DFT results

Experimentally, CaLi2 (Fd-3m) at ambient pressure has a volume of 28.94 Å³/atom (diffraction).
Task: estimate the GGA-PBE result for cubic CaLi2 (Fd-3m, No. 227) (P = 1.5 GPa).
Answer: volume 26 Å³/atom

Q: What does MACE-MPA-0 (machine-learned potential) give for rhombohedral ordered K0.5Li0.5NbO3 (R3, No. 146) (biaxially strained by -2% in the (0001) plane)?
A: The volume is 15 Å³/atom.

Q: What does PET-OMAD-S (machine-learned potential) give for HfTiRu2O8 (P2/m) (+2.4% uniaxial strain along [100])?
A: The energy relative to the unstrained cell is 1.937 meV/atom and the uniaxial stress, positive in tension is 2.429 GPa.

Task: estimate the GGA-PBEsol result for Sr2HfTiN4 (C2/m) (on the lattice of Sr2HfZrN4).
Answer: mean distance to the nearest neighbour 2.312 Å and mean distance from the Ti site to its 6 nearest neighbours 2.212 Å

When MoSSe (Janus 1H monolayer, P3m1) is measured, the optical gap is 1.75 eV (monolayer, 77 K, photoluminescence).
Q: What does LDA (VWN) give for bulk Janus 3R-MoSSe ([11-20] axis strained uniaxially by -1%)?
A: The calculated band gap is 0.6 eV.

Task: estimate the rigid-ion Morse (force field) result for rutile TiO2 (P42/mnm) (+1.5% biaxial strain in the (100) plane).
Answer: energy relative to the unstrained cell 5.879 meV/atom and mean in-plane stress, positive in tension 5.908 GPa

Task: estimate the GGA-PBE result for BaSrZr2O6 (P4/mmm).
Answer: bulk modulus 152 GPa

Task: estimate the MS2 result for monoclinic NbPtS4 (C2/m, No. 12) (P = 0.5 GPa).
Answer: density of states within about 0.2 eV of the Fermi level 0.612 states/eV per atom

Task: estimate the GGA-PBEsol result for NaAlTe2 (I4/mcm).
Answer: volume 28 Å³/atom

Q: What does WC give for a free-standing 2D crystal of cadmium selenide (remark: doubtful)?
A: The ionization potential is 6.1 eV.

Measurements on MgS (Fm-3m) find a volume of 17.61 Å³/atom (diffraction).
Task: estimate the GGA-PBEsol result for wurtzite MgS (P63mc).
Answer: volume 23 Å³/atom

Q: What does rSCAN give for a sheet of MgI2?
A: The electron effective mass is 0.39 m_e.